Relaxed structures from a DFT study of Bi on Zr's site in PbZrO3 (Pbam)

They can include metastable forms and reference structures, such as a clean host or a free molecule. Learned potentials proposed many of the starting structures, and made any amorphous part.

A periodic cell (1 Bi, 48 O, 16 Pb and 15 Zr atoms, charge -3), relaxed in HSE06:
80
Lattice="-5.9157 0 8.2202 5.9157 0 8.2202 0 11.8259 0" pbc="T T T"
O 0.293 2.381 1.839
O -0.381 9.248 1.892
O 0.424 6.74 1.957
Zr -1.447 7.434 2.057
Bi 0.909 4.476 2.258
O -0.018 11.764 2.56
Pb 1.783 7.451 3.833
Pb 1.155 1.37 3.997
Pb -1.683 4.342 3.97
Pb -1.193 10.325 4.029
O -1.293 1.799 4.133
O -1.519 7.715 4.098
O 1.305 9.996 4.126
O 1.766 4.018 4.252
O -3.019 6.06 5.797
O 0.001 11.814 5.884
O -2.959 0.032 6.046
O 3.041 5.858 5.99
O 2.986 11.789 6.027
O -0.005 5.889 6.064
Zr 1.536 10.354 6.139
Zr 4.376 1.434 6.173
Zr -1.531 1.47 6.166
Zr 1.397 4.458 6.208
Zr -1.42 7.363 6.153
O -3.005 8.866 6.219
Zr -4.333 10.343 6.163
O 2.842 8.79 6.426
O 0.138 2.858 6.482
O 3.114 3.008 6.514
O -0.106 8.949 6.454
O -2.901 2.97 6.581
Pb -4.67 1.499 8.117
Pb 4.124 4.381 8.078
O -4.077 4.973 8.06
Pb 1.806 7.473 8.137
Pb -1.168 10.221 8.123
Pb 4.665 10.268 8.145
O -1.178 1.098 8.227
O 4.674 1.077 8.227
Pb 1.155 1.553 8.208
O 1.843 4.731 8.238
Pb -4.275 7.249 8.16
O -1.762 7.242 8.22
O 4.183 7.152 8.228
O -4.715 10.621 8.221
O 1.198 10.628 8.221
Pb -1.91 4.349 8.355
O 0.241 2.82 9.991
O 2.744 8.738 10.024
O -2.578 3.045 10.106
O -0.233 9.112 10.084
O 3.181 3.077 10.151
Zr -1.371 7.378 10.241
Zr -4.425 10.342 10.25
Zr -1.522 1.378 10.272
Zr 4.377 1.418 10.262
Zr 1.429 4.448 10.292
O 0.1 5.994 10.266
O -3.189 8.73 10.256
Zr 1.524 10.352 10.269
O -3.03 0.019 10.409
O 3.026 11.724 10.461
O 0.115 0.081 10.62
O 3.008 5.917 10.662
O -2.769 5.996 10.752
Pb -1.871 4.36 12.146
Pb 1.1 1.432 12.319
O -1.289 1.757 12.344
O 1.284 4.219 12.303
O -1.429 7.781 12.347
O 1.292 10.058 12.329
Pb 1.823 7.281 12.372
Pb -1.097 10.175 12.392
O 0.075 0.082 14.086
Zr 1.458 4.423 14.334
O 0.065 5.98 14.355
Zr -1.423 7.332 14.35
O -0.189 9.06 14.548
O 0.113 2.904 14.723

A periodic cell (1 Bi, 48 O, 16 Pb and 15 Zr atoms, net moment 1 μB), relaxed in HSE06:
80
Lattice="-5.9157 0 8.2202 5.9157 0 8.2202 0 11.8259 0" pbc="T T T"
O -0.174 9.005 1.827
O 0.252 2.622 1.9
Bi 1.423 4.464 2.052
Zr -1.448 7.433 2.078
O -0.075 5.995 2.352
O -0.056 11.768 2.427
Pb 1.126 1.449 4.012
O -1.347 1.765 4.119
Pb -1.828 4.508 4.053
O -1.667 7.786 4.132
O 1.332 10.039 4.126
O 1.718 4.022 4.181
Pb 1.83 7.415 4.164
Pb -1.137 10.395 4.158
O -2.916 5.899 5.749
O 2.989 5.906 5.837
O 0.001 11.824 5.851
O 0.03 5.944 6.018
O -2.931 11.802 6.065
O 2.993 11.803 6.059
Zr -1.54 1.475 6.156
Zr 4.37 1.469 6.169
Zr 1.412 4.453 6.182
Zr -1.41 7.384 6.163
Zr -4.37 10.38 6.168
Zr 1.548 10.387 6.173
O 0.148 2.866 6.439
O -2.802 3.063 6.416
O -3.174 8.72 6.395
O 2.758 8.734 6.389
O -0.194 9.012 6.391
O 3.129 3.073 6.466
O -4.057 4.868 8.142
O -1.181 1.16 8.233
O 4.731 1.155 8.231
Pb -4.74 1.476 8.176
Pb 1.167 1.55 8.209
Pb -1.741 4.362 8.16
Pb 4.114 4.357 8.204
O 1.787 4.759 8.233
O -1.78 7.105 8.224
O 4.145 7.11 8.234
Pb -4.134 7.491 8.217
Pb 1.79 7.484 8.21
Pb -1.174 10.297 8.198
Pb 4.732 10.287 8.233
O 1.174 10.646 8.231
O -4.738 10.662 8.227
O -2.667 3.139 10.02
O 2.762 8.763 10.049
O 0.227 2.8 10.07
O 3.177 3.113 10.051
O -3.132 8.763 10.068
O -0.187 9.009 10.067
Zr -1.543 1.444 10.28
Zr 4.337 1.443 10.285
Zr 1.402 4.466 10.283
Zr -1.407 7.399 10.282
Zr -4.387 10.355 10.294
Zr 1.516 10.363 10.288
O 2.901 0.023 10.419
O -3.035 0.07 10.404
O -0.023 5.903 10.4
O -0.029 11.822 10.648
O 2.934 5.931 10.672
O -2.944 5.963 10.741
Pb 1.111 1.472 12.287
O -1.341 1.817 12.341
O 1.623 4.098 12.323
Pb -1.807 4.454 12.339
O -1.607 7.755 12.348
O 1.31 10.032 12.346
Pb 1.823 7.389 12.38
Pb -1.125 10.324 12.394
O 0.03 0.039 14.059
O 0.047 5.961 14.248
Zr 1.417 4.44 14.359
Zr -1.403 7.374 14.396
O 0.149 2.873 14.637
O -0.212 9.043 14.601

A periodic cell (1 Bi, 48 O, 16 Pb and 15 Zr atoms, charge -3, net moment 2 μB), relaxed in HSE06 with forces of up to 0.11 eV/Å left:
80
Lattice="-5.9157 0 8.2202 5.9157 0 8.2202 0 11.8259 0" pbc="T T T"
O -0.374 9.246 1.83
O 0.346 2.306 1.976
Bi 0.81 4.512 2.024
O 0.383 6.753 1.975
Zr 1.473 10.348 2.051
O -0.058 11.725 2.575
Pb 1.77 7.384 3.856
Pb 1.22 1.462 3.978
Pb -1.727 4.421 4.074
O -1.525 7.726 4.089
O 1.313 9.971 4.128
Pb -1.172 10.377 4.091
O -1.36 1.802 4.152
O 1.762 3.882 4.296
O -2.929 5.957 5.721
O 2.994 5.883 5.906
O -0.041 11.765 5.913
O 0.002 5.87 6.015
O -2.963 0.012 6.06
Zr -1.387 7.355 6.147
Zr 1.542 10.359 6.138
O 3.013 11.763 6.075
Zr -1.527 1.468 6.174
Zr 4.368 1.46 6.187
Zr 1.431 4.428 6.201
O -3.059 8.79 6.214
Zr -4.346 10.345 6.162
O 2.832 8.778 6.436
O 0.122 2.844 6.511
O -2.854 3.025 6.514
O -0.104 8.935 6.45
O 3.045 2.923 6.577
Pb 4.2 4.43 8.133
O -4.014 5.013 8.066
Pb 1.782 7.445 8.115
Pb -1.154 10.253 8.118
Pb 4.664 10.303 8.122
O -1.19 1.109 8.247
O 4.745 1.088 8.246
Pb -4.691 1.479 8.166
Pb 1.192 1.578 8.199
O 4.159 7.107 8.212
O -1.729 7.209 8.21
Pb -4.215 7.359 8.232
O 1.192 10.637 8.223
O -4.715 10.662 8.219
Pb -1.852 4.361 8.31
O 1.772 4.75 8.261
O 2.717 8.736 10.017
O 0.252 2.812 10.078
O -2.608 3.06 10.057
O 3.211 3.08 10.085
O -0.238 9.109 10.065
O -3.203 8.727 10.189
Zr -1.531 1.395 10.268
Zr 4.376 1.413 10.295
Zr 1.461 4.45 10.286
Zr -1.356 7.379 10.254
Zr 4.443 7.498 10.258
Zr 1.507 10.357 10.265
O -3.053 0.043 10.41
O 0.124 5.997 10.373
O 2.981 11.755 10.464
O 0.058 0.044 10.655
O 3.075 5.884 10.657
O -2.796 6.001 10.681
Pb -1.971 4.356 12.078
Pb 1.095 1.437 12.306
O 1.569 4.135 12.329
O -1.476 7.792 12.333
O 1.291 10.033 12.329
O -1.337 1.758 12.356
Pb 1.844 7.339 12.403
Pb -1.102 10.246 12.397
O 0.061 0.052 14.07
O 0.088 6.002 14.283
Zr -1.438 7.34 14.332
Zr 1.428 4.442 14.356
O -0.2 9.048 14.565
O 0.101 2.92 14.706

A periodic cell (1 Bi, 48 O, 16 Pb and 15 Zr atoms, charge +1), relaxed in DD-RSH-CAM with forces of up to 0.12 eV/Å left:
80
Lattice="-5.9157 0 8.2202 5.9157 0 8.2202 0 11.8259 0" pbc="T T T"
O 0.242 2.861 1.836
O -0.205 8.997 1.885
Bi 1.48 4.461 2.058
Zr -1.407 7.344 2.057
O -0.006 5.876 2.158
O 0.004 0.026 2.35
Pb 1.08 1.467 4.12
O -1.301 1.787 4.102
O 1.643 4.115 4.099
Pb -1.868 4.364 4.059
O -1.645 7.684 4.105
O 1.301 10.053 4.107
Pb -1.085 10.24 4.12
Pb 1.87 7.484 4.169
O 0.004 0.007 5.858
O -2.96 5.91 5.855
O 2.956 5.904 5.85
O 2.953 11.824 6.05
O -2.963 0.002 6.06
O 0 5.91 6.076
Zr -1.553 1.431 6.153
Zr 4.357 1.424 6.16
Zr 1.399 4.478 6.18
Zr -1.413 7.344 6.162
Zr -4.362 10.388 6.152
Zr 1.547 10.39 6.166
O 3.179 3.11 6.297
O -3.16 8.739 6.338
O 2.74 8.72 6.315
O -0.217 9.008 6.32
O 0.191 2.837 6.364
O -2.761 3.088 6.354
O -1.212 1.312 8.22
O 4.704 1.342 8.225
Pb -4.792 1.587 8.171
Pb 1.109 1.636 8.227
Pb -1.774 4.269 8.151
Pb 4.097 4.255 8.244
O 1.757 4.591 8.219
O -4.143 4.66 8.224
O -1.761 7.213 8.221
O 4.163 7.227 8.217
Pb -4.083 7.572 8.216
Pb 1.832 7.553 8.224
Pb -1.132 10.193 8.208
Pb 4.792 10.166 8.224
O -4.722 10.508 8.216
O 1.2 10.492 8.22
O 0.192 2.827 10.088
O -2.781 3.108 10.067
O 3.171 3.092 10.12
O 2.767 8.732 10.105
O -3.15 8.75 10.088
O -0.201 8.986 10.1
Zr -1.546 1.422 10.283
Zr 4.332 1.402 10.286
Zr 1.389 4.482 10.278
Zr -1.397 7.368 10.274
Zr -4.361 10.39 10.277
Zr 1.542 10.376 10.281
O -2.97 0.014 10.387
O 2.941 -0.001 10.382
O -0.009 5.917 10.378
O -3.001 5.909 10.592
O 2.956 5.912 10.575
O -0.019 11.821 10.564
Pb 1.075 1.537 12.339
O -1.305 1.789 12.328
O 1.64 4.132 12.326
Pb 1.883 7.438 12.327
O -1.668 7.683 12.323
O 1.293 10.048 12.326
Pb -1.088 10.28 12.348
Pb -1.821 4.374 12.479
O -0.001 0.008 14.091
O -0.022 5.886 14.248
Zr 1.415 4.476 14.359
Zr -1.403 7.346 14.38
O 0.212 2.824 14.547
O -0.212 9 14.546

A periodic cell (1 Bi, 48 O, 16 Pb and 15 Zr atoms, charge -1), relaxed in DD-RSH-CAM:
80
Lattice="-5.9157 0 8.2202 5.9157 0 8.2202 0 11.8259 0" pbc="T T T"
O -0.229 9.064 1.852
O 0.221 2.474 1.98
Bi 1.341 4.521 2.025
Zr -1.45 7.456 2.087
O -0.055 11.719 2.426
O 0.036 6.25 2.522
Pb 1.081 1.515 3.93
Pb 1.802 7.431 4.012
O -1.348 1.652 4.131
Pb -1.856 4.529 4.09
O -1.71 7.841 4.141
O 1.302 10.059 4.134
Pb -1.131 10.421 4.105
O 1.739 4.052 4.193
O -2.898 5.915 5.658
O 2.995 5.902 5.925
O -0.005 5.919 6.025
O -0.044 11.768 5.98
Zr -1.4 7.387 6.148
O -2.948 11.809 6.12
O 2.977 11.819 6.087
Zr 4.372 1.433 6.156
Zr -1.55 1.457 6.155
Zr 1.409 4.474 6.164
Zr -4.38 10.4 6.168
Zr 1.56 10.402 6.154
O 0.173 2.848 6.409
O -2.772 3.081 6.38
O -3.191 8.712 6.374
O 2.797 8.779 6.414
O -0.165 8.966 6.402
O 3.142 3.054 6.478
O -3.949 4.934 8.025
Pb -1.112 10.289 8.125
O 4.722 1.182 8.222
O -1.194 1.256 8.243
Pb -4.804 1.465 8.18
Pb 1.135 1.606 8.192
Pb -1.764 4.305 8.169
Pb 4.065 4.29 8.165
O 1.786 4.678 8.233
O -1.792 7.174 8.216
O 4.178 7.196 8.244
Pb -4.118 7.479 8.177
Pb 1.842 7.555 8.158
Pb 4.74 10.241 8.19
O 1.188 10.549 8.233
O -4.736 10.61 8.233
O 3.163 3.068 10.029
O 0.258 2.804 10.129
O -2.612 3.139 10.093
O 2.704 8.738 10.077
O -0.252 9.049 10.131
O -3.199 8.705 10.163
Zr -1.56 1.415 10.274
Zr 4.331 1.429 10.273
Zr 1.416 4.479 10.277
Zr -1.397 7.378 10.27
Zr -4.402 10.358 10.289
Zr 1.514 10.377 10.28
O -3.036 0.052 10.38
O 0 5.913 10.376
O 2.938 11.776 10.419
O 0.007 0.031 10.589
O 2.993 5.894 10.665
O -2.9 5.966 10.741
Pb 1.077 1.518 12.224
Pb -1.86 4.39 12.241
O -1.307 1.777 12.342
O 1.668 4.101 12.309
O -1.56 7.748 12.348
Pb -1.096 10.179 12.349
Pb 1.852 7.44 12.379
O 1.282 10.068 12.351
O 0.036 0.048 14.148
O 0.071 5.972 14.267
Zr 1.416 4.449 14.352
Zr -1.404 7.337 14.382
O 0.156 2.892 14.648
O -0.214 9.037 14.568

A periodic cell (1 Bi, 48 O, 16 Pb and 15 Zr atoms, charge -2, net moment 1 μB), relaxed in DD-RSH-CAM:
80
Lattice="-5.9157 0 8.2202 5.9157 0 8.2202 0 11.8259 0" pbc="T T T"
Bi 1.036 4.524 1.844
O -0.171 8.996 1.798
O 0.298 2.403 2.01
Zr -1.468 7.474 2.103
O -0.137 11.646 2.335
O 0.026 6.314 2.705
Pb 1.149 1.656 4.02
Pb 1.712 7.315 4.012
O -1.319 1.64 4.131
Pb -1.876 4.49 4.104
O 1.294 10.093 4.132
O 1.651 4.001 4.208
O -1.758 7.874 4.153
Pb -1.102 10.468 4.158
O -2.911 5.92 5.685
O 2.913 5.965 5.905
O -0.013 5.917 5.984
O -0.042 11.749 5.991
O -2.934 11.8 6.108
O 3.004 11.798 6.095
Zr -1.534 1.458 6.163
Zr 4.366 1.482 6.151
Zr 1.433 4.466 6.172
Zr -1.396 7.369 6.154
Zr -4.373 10.409 6.178
Zr 1.58 10.405 6.161
O -2.772 3.064 6.348
O 0.161 2.827 6.38
O 3.06 2.981 6.419
O -3.204 8.708 6.397
O -0.151 8.952 6.405
O 2.829 8.8 6.462
O -3.946 4.851 8.034
Pb -1.104 10.246 8.149
O 4.737 1.208 8.225
O -1.173 1.268 8.237
Pb -4.785 1.429 8.17
Pb 1.181 1.651 8.163
Pb -1.777 4.289 8.181
Pb 4.143 4.388 8.206
O 1.674 4.606 8.247
O -1.763 7.178 8.21
Pb -4.074 7.54 8.242
Pb 1.853 7.554 8.15
Pb 4.761 10.259 8.227
O -4.722 10.637 8.227
O 1.208 10.567 8.23
O 4.185 7.122 8.257
O 2.747 8.771 10.048
O -2.541 3.118 10.079
O 3.221 3.096 10.062
O -3.134 8.787 10.084
O -0.191 9.042 10.064
O 0.314 2.756 10.182
Zr -1.546 1.376 10.26
Zr 4.353 1.411 10.278
Zr 1.422 4.488 10.267
Zr -1.377 7.396 10.299
Zr -4.403 10.368 10.308
Zr 1.511 10.378 10.277
O 2.891 0.011 10.431
O -3.06 0.069 10.351
O -0.015 5.896 10.379
O 2.998 5.889 10.627
O 0.002 11.821 10.603
O -2.917 6.094 10.737
Pb -1.991 4.361 12.02
Pb 1.09 1.533 12.171
O -1.308 1.729 12.327
O 1.676 4.109 12.317
Pb 1.84 7.462 12.44
O -1.447 7.781 12.359
O 1.295 10.036 12.355
Pb -1.088 10.227 12.445
O 0.028 0.009 14.143
Zr 1.395 4.446 14.342
O 0.057 5.965 14.311
Zr -1.413 7.338 14.364
O 0.134 2.895 14.645
O -0.212 9.03 14.594

A periodic cell (1 Bi, 48 O, 16 Pb and 15 Zr atoms, charge -3), relaxed in DD-RSH-CAM with forces of up to 0.13 eV/Å left:
80
Lattice="-5.9157 0 8.2202 5.9157 0 8.2202 0 11.8259 0" pbc="T T T"
O 0.27 2.349 1.88
O 0.408 6.719 1.983
O -0.366 9.24 1.954
Zr -1.45 7.433 2.056
Bi 0.851 4.452 2.267
O -0.034 11.752 2.552
Pb 1.814 7.441 3.756
Pb -1.716 4.279 3.948
Pb 1.083 1.353 3.967
Pb -1.178 10.296 3.99
O -1.547 7.682 4.106
O 1.282 10.032 4.13
O -1.278 1.756 4.155
O 1.771 4.184 4.25
O -3.017 6.081 5.842
O 0.011 0.001 5.95
O 2.987 11.777 6.039
O -2.932 0.001 6.113
O 0.027 5.932 6.137
Zr 1.534 10.372 6.128
Zr -1.548 1.448 6.176
Zr 4.357 1.399 6.153
Zr 1.361 4.445 6.215
Zr -1.41 7.358 6.16
O -3.048 8.847 6.181
Zr -4.335 10.36 6.155
O 3.06 5.872 6.274
O 0.12 2.873 6.446
O 3.13 3.026 6.406
O 2.825 8.78 6.376
O -0.121 8.96 6.424
O -2.929 2.956 6.573
Pb 4.145 4.405 7.853
Pb -4.779 1.496 8.047
O -4.053 4.968 8.049
Pb 1.887 7.482 8.028
Pb -1.129 10.171 8.102
Pb 4.706 10.178 8.144
O -1.182 1.207 8.245
O 4.624 1.154 8.23
Pb 1.123 1.634 8.216
O 1.792 4.505 8.248
Pb -4.256 7.204 8.161
O -1.729 7.34 8.219
O 4.261 7.4 8.226
O -4.733 10.544 8.231
O 1.21 10.526 8.225
Pb -1.949 4.305 8.35
O 0.274 2.788 10.09
O 2.756 8.749 10.117
O -2.532 3.055 10.179
O 0.11 5.975 10.232
Zr -1.319 7.345 10.22
O -0.246 9.127 10.164
Zr -1.539 1.333 10.271
Zr 4.352 1.416 10.252
O 3.163 3.05 10.323
Zr 1.461 4.454 10.287
O -3.191 8.742 10.305
Zr -4.422 10.341 10.253
Zr 1.546 10.345 10.259
O -3.036 0.005 10.399
O 3.007 11.732 10.462
O 0.1 0.076 10.568
O 3.036 5.909 10.597
O -2.747 6.017 10.677
Pb -1.887 4.309 12.037
Pb 1.076 1.457 12.203
O -1.268 1.714 12.337
O 1.285 4.29 12.313
O -1.433 7.737 12.342
Pb -1.087 10.102 12.294
O 1.262 10.137 12.336
Pb 1.91 7.317 12.393
O 0.112 0.151 14.209
Zr 1.464 4.421 14.321
Zr -1.377 7.367 14.335
O 0.056 5.988 14.419
O -0.19 9.068 14.516
O 0.071 2.973 14.745

A periodic cell (1 Bi, 48 O, 16 Pb and 15 Zr atoms, net moment 1 μB), relaxed in DD-RSH-CAM with forces of up to 0.16 eV/Å left:
80
Lattice="-5.9157 0 8.2202 5.9157 0 8.2202 0 11.8259 0" pbc="T T T"
O 0.253 2.639 1.926
O -0.208 9.022 1.874
Bi 1.412 4.492 2.051
Zr -1.455 7.419 2.083
O -0.072 6.022 2.312
O -0.041 11.785 2.38
Pb 1.086 1.514 4.001
Pb -1.873 4.452 4.044
O -1.315 1.742 4.116
O -1.685 7.767 4.135
O 1.307 10.052 4.125
O 1.724 4.045 4.19
Pb 1.872 7.471 4.157
Pb -1.091 10.328 4.156
O -2.927 5.91 5.78
O 2.982 5.91 5.886
O -0.006 11.814 5.909
O 0.026 5.94 6.047
O -2.934 11.812 6.079
O 2.985 11.811 6.074
Zr 4.367 1.443 6.163
Zr -1.539 1.454 6.154
Zr 1.407 4.476 6.189
Zr -1.405 7.355 6.165
Zr -4.363 10.405 6.169
Zr 1.551 10.413 6.17
O 2.74 8.736 6.343
O 0.176 2.859 6.406
O -2.772 3.072 6.373
O 3.158 3.078 6.423
O -3.189 8.723 6.359
O -0.214 9.007 6.354
O -4.055 4.763 8.133
O -1.196 1.285 8.236
O 4.719 1.271 8.229
Pb -4.789 1.549 8.163
Pb 1.123 1.637 8.216
Pb -1.776 4.263 8.168
Pb 4.08 4.266 8.21
O 1.778 4.646 8.239
O -1.773 7.212 8.228
O 4.151 7.24 8.233
Pb -4.095 7.573 8.221
Pb 1.823 7.576 8.2
Pb -1.133 10.213 8.19
Pb 4.777 10.2 8.225
O 1.192 10.52 8.23
O -4.726 10.554 8.227
O 0.238 2.808 10.119
O -2.659 3.124 10.078
O 3.188 3.103 10.095
O -3.156 8.754 10.109
O 2.736 8.758 10.091
O -0.211 9.017 10.11
Zr -1.551 1.413 10.281
Zr 4.332 1.415 10.285
Zr 1.395 4.498 10.281
Zr -1.399 7.38 10.284
Zr -4.385 10.378 10.292
Zr 1.52 10.388 10.292
O -3.02 0.049 10.392
O 2.913 0.011 10.4
O -0.019 5.915 10.389
O -0.013 0.009 10.594
O 2.94 5.925 10.636
O -2.931 5.959 10.703
Pb 1.072 1.542 12.274
O -1.317 1.792 12.34
O 1.651 4.114 12.318
Pb -1.847 4.386 12.335
O -1.63 7.74 12.348
O 1.293 10.055 12.347
Pb 1.858 7.451 12.39
Pb -1.09 10.251 12.396
O 0.025 0.033 14.123
O 0.04 5.944 14.268
Zr 1.418 4.461 14.353
Zr -1.399 7.342 14.396
O 0.181 2.863 14.595
O -0.226 9.033 14.555

A periodic cell (1 Bi, 48 O, 16 Pb and 15 Zr atoms, charge -3, net moment 2 μB), relaxed in DD-RSH-CAM with forces of up to 0.12 eV/Å left:
80
Lattice="-5.9157 0 8.2202 5.9157 0 8.2202 0 11.8259 0" pbc="T T T"
O -0.369 9.241 1.889
O 0.334 2.299 2.01
Bi 0.75 4.482 1.978
O 0.364 6.736 1.952
Zr 1.478 10.364 2.054
O -0.059 11.721 2.548
Pb 1.759 7.383 3.748
Pb 1.157 1.507 3.987
Pb -1.794 4.396 4.037
Pb -1.141 10.349 4.043
O -1.549 7.7 4.092
O 1.289 10.023 4.132
O -1.338 1.756 4.168
O 1.767 3.914 4.315
O -2.922 5.966 5.727
O -0.048 11.756 5.982
O -2.958 0.013 6.128
O -0.009 5.868 6.063
O 2.974 5.907 6.076
Zr 1.547 10.385 6.128
O 3 11.783 6.095
Zr 4.368 1.437 6.178
Zr -1.531 1.456 6.181
Zr 1.413 4.44 6.205
Zr -1.373 7.345 6.151
O -3.093 8.775 6.156
Zr -4.343 10.379 6.165
O 2.836 8.806 6.409
O -0.108 8.932 6.427
O 0.137 2.829 6.483
O -2.843 3.032 6.504
O 3.089 2.941 6.561
O -3.988 5.009 8.039
Pb 1.847 7.52 8.041
Pb -4.752 1.475 8.123
Pb 4.112 4.38 8.098
Pb -1.106 10.231 8.097
Pb 4.708 10.255 8.115
Pb 1.159 1.65 8.221
Pb -4.2 7.332 8.242
O -1.722 7.285 8.211
O 4.197 7.261 8.205
O 1.194 10.548 8.226
O -4.726 10.594 8.226
O 4.742 1.143 8.251
O -1.184 1.189 8.258
Pb -1.87 4.311 8.284
O 1.739 4.59 8.276
O -2.555 3.062 10.103
O 3.228 3.068 10.139
O 2.723 8.752 10.05
O -0.252 9.122 10.126
O 0.286 2.802 10.159
Zr -1.326 7.37 10.246
O -3.233 8.718 10.24
Zr -1.541 1.35 10.27
Zr 4.372 1.402 10.293
Zr 1.458 4.477 10.293
O 0.096 5.966 10.347
Zr 4.43 7.496 10.254
Zr 1.517 10.365 10.265
O -3.05 0.031 10.39
O 2.981 11.753 10.447
O 0.076 0.064 10.595
O 3.093 5.866 10.594
O -2.788 6.028 10.646
Pb -2.004 4.309 11.994
Pb 1.063 1.48 12.232
O 1.634 4.152 12.335
O -1.47 7.761 12.333
O 1.275 10.099 12.337
O -1.312 1.715 12.356
Pb -1.087 10.144 12.39
Pb 1.9 7.427 12.491
O 0.071 0.071 14.166
O 0.09 5.998 14.307
Zr -1.423 7.319 14.327
Zr 1.423 4.449 14.354
O -0.205 9.057 14.511
O 0.12 2.926 14.687

A periodic cell (48 O, 16 Pb and 16 Zr atoms), relaxed in DD-RSH-CAM:
80
Lattice="-5.9157 0 8.2202 5.9157 0 8.2202 0 11.8259 0" pbc="T T T"
Zr 1.4 4.47 2.03
Zr -1.4 7.312 2.042
O 0.042 5.951 2.138
O -0.218 9.027 2.104
O 0.158 2.87 2.187
O -0.011 0.027 2.333
Pb 1.843 7.521 3.844
Pb 1.08 1.587 3.911
Pb -1.109 10.19 3.926
Pb -1.818 4.135 3.982
O 1.721 4.308 4.141
O -1.681 7.562 4.125
O 1.251 10.17 4.14
O -1.325 1.692 4.153
Zr 4.34 1.408 6.125
Zr 1.414 4.485 6.13
Zr -1.395 7.322 6.128
Zr -4.393 10.38 6.139
Zr 1.534 10.404 6.145
O -3.017 0.036 6.244
O 2.92 0.021 6.179
Zr -1.549 1.381 6.161
O 0.014 5.915 6.208
O -0.041 11.813 6.226
O 0.185 2.853 6.266
O -2.77 3.101 6.265
O 3.145 3.082 6.288
O -3.001 5.984 6.322
O -3.123 8.792 6.291
O 2.792 8.77 6.3
O -0.178 8.966 6.29
O 2.972 5.918 6.402
Pb -4.813 1.49 7.901
Pb -4.083 7.428 7.906
Pb 4.114 4.29 7.958
Pb 1.861 7.531 8.007
Pb -1.143 10.089 8.035
Pb 1.141 1.743 8.052
Pb -1.842 4.205 8.066
Pb 4.772 10.075 8.102
O -1.282 1.63 8.245
O 4.631 1.558 8.241
O 1.673 4.26 8.245
O -1.662 7.526 8.24
O 1.245 10.27 8.244
O -4.206 4.392 8.252
O 4.25 7.566 8.259
O -4.69 10.358 8.258
Zr 4.362 1.429 10.232
Zr -1.407 7.319 10.239
Zr 1.545 10.404 10.244
Zr -1.562 1.421 10.253
O 0.202 2.832 10.339
O -2.744 3.118 10.318
Zr 1.439 4.498 10.257
O -0.215 9.011 10.328
Zr -4.375 10.396 10.253
O -2.972 0.01 10.378
O 2.932 0.025 10.369
O 3.141 3.073 10.381
O 0.001 5.909 10.354
O 2.934 5.965 10.407
O -3.13 8.783 10.383
O 2.763 8.774 10.351
O -0.02 0.014 10.514
O -2.961 5.947 10.486
Pb 1.108 1.599 12.084
Pb -1.827 4.267 12.102
Pb 1.854 7.546 12.094
Pb -1.146 10.191 12.069
O -1.312 1.684 12.345
O 1.687 4.307 12.357
O -1.659 7.548 12.359
O 1.25 10.176 12.353
Zr 1.409 4.471 14.362
Zr -1.407 7.348 14.352
O 0.021 0.067 14.485
O 0.153 2.876 14.524
O 0.001 5.922 14.487
O -0.16 8.973 14.545

A periodic cell (1 Bi, 48 O, 16 Pb and 15 Zr atoms, charge -3), relaxed in r2SCAN:
80
Lattice="-5.9157 0 8.2202 5.9157 0 8.2202 0 11.8259 0" pbc="T T T"
O 0.3 2.396 1.812
O -0.392 9.252 1.872
O 0.461 6.763 1.953
Zr -1.44 7.42 2.059
Bi 0.989 4.501 2.219
O -0.016 11.768 2.574
Pb 1.759 7.449 3.881
Pb 1.204 1.383 3.999
Pb -1.648 4.369 3.963
Pb -1.237 10.334 4.039
O -1.284 1.827 4.126
O -1.499 7.728 4.098
O 1.306 9.956 4.123
O 1.769 3.979 4.258
O -3.022 6.05 5.788
O 0 11.812 5.861
O -2.958 0.033 6.01
O 3.042 5.854 5.96
O 2.991 11.782 6.009
O 0.001 5.891 6.055
Zr -1.429 7.363 6.148
Zr 1.525 10.344 6.141
Zr 4.385 1.44 6.176
Zr -1.519 1.478 6.158
Zr 1.414 4.447 6.21
O -2.997 8.872 6.24
Zr -4.35 10.341 6.161
O 2.838 8.778 6.436
O 0.138 2.853 6.501
O 3.102 3.002 6.533
O -0.103 8.944 6.474
O -2.904 2.971 6.601
Pb -4.632 1.49 8.121
Pb 4.175 4.399 8.092
O -4.09 4.986 8.085
Pb -4.288 7.288 8.144
Pb -1.216 10.236 8.128
O 4.672 1.033 8.227
O -1.18 1.062 8.226
Pb 1.198 1.524 8.205
O 1.852 4.777 8.243
O 4.175 7.093 8.234
O -1.777 7.209 8.219
Pb 1.761 7.426 8.152
Pb 4.614 10.274 8.152
O -4.717 10.647 8.219
O 1.199 10.666 8.225
Pb -1.87 4.381 8.347
O 0.224 2.822 9.967
O 2.737 8.718 10.024
O -2.592 3.06 10.095
O 3.17 3.076 10.138
O -0.245 9.119 10.075
Zr -1.394 7.38 10.243
O -3.185 8.728 10.233
Zr -4.441 10.337 10.249
Zr -1.518 1.39 10.269
Zr 4.395 1.421 10.262
Zr 1.438 4.437 10.292
O 0.106 6.006 10.27
Zr 1.519 10.34 10.266
O -3.029 0.019 10.423
O 3.029 11.719 10.486
O 0.112 0.079 10.644
O 2.993 5.921 10.686
O -2.783 5.98 10.759
Pb -1.832 4.357 12.176
Pb 1.143 1.427 12.316
O -1.297 1.79 12.343
O 1.247 4.201 12.306
Pb 1.764 7.276 12.349
O -1.435 7.79 12.345
O 1.287 10.018 12.327
Pb -1.134 10.202 12.366
O 0.085 0.088 14.053
Zr 1.475 4.419 14.335
O 0.068 5.983 14.349
Zr -1.43 7.341 14.356
O -0.192 9.062 14.567
O 0.1 2.912 14.745
